Simulation summary

compound & symmetry & case & method & atomic volume [Å3/atom] & observed \\
\hline
PtRhVTi & Pmmm & - & LDA & 13.8 & - \\
ordered Ga$_{0.75}$Al$_{0.25}$Sb$_{0.25}$As$_{0.75}$ & Pm & - & GFN1-xTB (tight binding) & 24.6 & - \\
AgScTe$_2$ & R3m & - & MACE-MPA-0 (machine-learned potential) & 29.8 & - \\
Ba$_2$NH & R3m & - & HSE06 & 23.6 & Ba2NH (R-3m): volume 23.97 Å³/atom (293 K, diffraction) \\
ordered Sr$_{0.75}$Ca$_{0.25}$Br$_2$ & I4/mmm & ε_[001] = +3%, uniaxial & r2SCAN & 33.6 & - \\
Ir$_3$Pt & Cmmm & - & r2SCAN+D3(BJ)-ATM+SOC & 14.4 & - \\
Ga$_3$IrLa & I4mm & - & HSE06 & 20.0 & - \\
SnCuZr & P$\bar{6}$m2 & - & HSE06 & 18.8 & - \\
Na$_2$MgSiSe$_4$ & I$\bar{4}$2m & - & HISS+SOC & 27.3 & - \\
Mo$_3$V$_2$ & R$\bar{3}$m & - & MACE-MPA-0 (machine-learned potential) & 14.8 & - \\
Nb$_2$MgO$_6$ & C2/m & - & r2SCAN & 12.4 & Nb2MgO6 (Pbcn): volume 11.31 Å³/atom (diffraction) \\
cubic perovskite BaNbO3 & Pm-3m & - & PBEsol & 13.6 & volume 13.18 Å³/atom (diffraction) \\
ordered Sn$_{0.4}$Si$_{0.6}$ & Imm2 & at a pressure of 6 GPa & GFN1-xTB (tight binding) & 24.2 & - \\
AlGa$_2$AsSb$_2$ & Imm2 & - & HSE06 & 26.9 & - \\
AlB$_2$N$_3$ & Cm & ε_[100] = -3%, uniaxial & vdW-DF-cx & 8.5 & - \\
HfTe2 & I4/mmm & - & SCAN+rVV10 & 25.1 & - \\